When LuAgTe$_{2}$ [#164] is calculated with PET-OMAD-S (machine-learned potential), the cell volume per atom is 26.6 Å³/atom.

When Cu2GeTe3 [Cmc21] is calculated with r²SCAN, the cell volume per atom is 26.8 Å³/atom.

We ran GGA-PBEsol on ScCoP [Pnma] and found that its cell volume per atom is 13.2 Å³/atom.

When TiAl$_{3}$Ir$_{4}$Co$_{16}$ [#215] is calculated with GGA-PBEsol, the cell volume per atom is 11.7 Å³/atom.

When Ta$_{4}$PtNi [#124] is calculated with r2SCAN+rVV10, the cell volume per atom is 16.4 Å³/atom.

We ran r²SCAN on SnC2N4 [Pn-3m] and found that its cell volume per atom is 27.7 Å³/atom.

We ran MS2 on NaCl (sodium chloride) and found that its cell volume per atom is 21.4 Å³/atom. When it is measured, the volume is 22.43 Å³/atom (298 K, diffraction).

When ordered HgSe$_{0.2}$Te$_{0.8}$ [#8] is calculated with GGA-PBEsol (remark: doubtful: it relaxed to a cell whose proportions differ from the given one's by over 8%), the cell volume per atom is 33.3 Å³/atom.